DFT results

Ta8W3Re5Se2 (#99); r2SCAN+rVV10; average volume per atom 17.0 Å³/atom
Ca2BN2F (#166); DFT-r2SCAN; average volume per atom 14.9 Å³/atom [expt.: Ca2BN2F (Pnma): volume = 13.91 Å³/atom (diffraction)]
TaW2Os (P42/mmc); DFT-r2SCAN; average volume per atom 16.0 Å³/atom
MgZrSi (P4/nmm); DFT-r2SCAN; average volume per atom 18.5 Å³/atom
magnesium perchlorate (#147); DFT-r2SCAN; average volume per atom 13.5 Å³/atom [expt.: Mg(ClO4)2 (P21/c): volume = 12.82 Å³/atom (296 K, diffraction)]
Ba8Co8O23 (Amm2); DFT-r2SCAN; average volume per atom 13.6 Å³/atom
RbInTe2 (#140); DFT-PBE; average volume per atom 38.6 Å³/atom
B1 rubidium hydride; r2SCAN+rVV10; average volume per atom 26.3 Å³/atom [expt.: volume = 27.35 Å³/atom (298 K, diffraction)]
GeRuO4 (#109); DFT-r2SCAN; average volume per atom 10.0 Å³/atom
AgBi2O2Br3 (#44); r2SCANh; average volume per atom 22.8 Å³/atom
Cs3Fe4S6 (C2/m); DFT-r2SCAN; average volume per atom 25.9 Å³/atom
AgPb2AuI6 (#6); r2SCAN+rVV10; average volume per atom 37.6 Å³/atom
CsLaMgF6 (#216); DFT-HSE06; average volume per atom 18.6 Å³/atom
Na2MgSiS4 (#82); r2SCAN+rVV10; average volume per atom 22.6 Å³/atom
Sc3Co2NiC3 (#66), NM calculation; DFT-r2SCAN; average volume per atom 12.8 Å³/atom
TiP2S6 (#43); DFT-r2SCAN; average volume per atom 26.4 Å³/atom [expt.: volume = 24.13 Å³/atom (diffraction)]
lead hydroxyiodide (#12); DFT-r2SCAN; average volume per atom 22.2 Å³/atom [expt.: Pb(OH)I (Pnma): volume = 21.56 Å³/atom (diffraction)]
Cu7Sn3S10 (#5); DFT-PBE; average volume per atom 20.2 Å³/atom
CsPtTl (Pnma); DFT-PBE; average volume per atom 31.2 Å³/atom
MnV2O6 (C2/m); DFT-PBE; average volume per atom 13.6 Å³/atom [expt.: volume = 11.39 Å³/atom (diffraction)]
NiMnTeO6 (P312); r2SCAN+U; average volume per atom 10.5 Å³/atom
TlCa2LuO5 (Cmc21), no spin; DFT-r2SCAN; average volume per atom 13.9 Å³/atom
SrAlSi (#187); DFT-r2SCAN; average volume per atom 24.9 Å³/atom
Sr2CuF6 (#139); DFT-r2SCAN; average volume per atom 13.4 Å³/atom [expt.: Sr2CuF6 (Cmce): volume = 14.88 Å³/atom (diffraction)]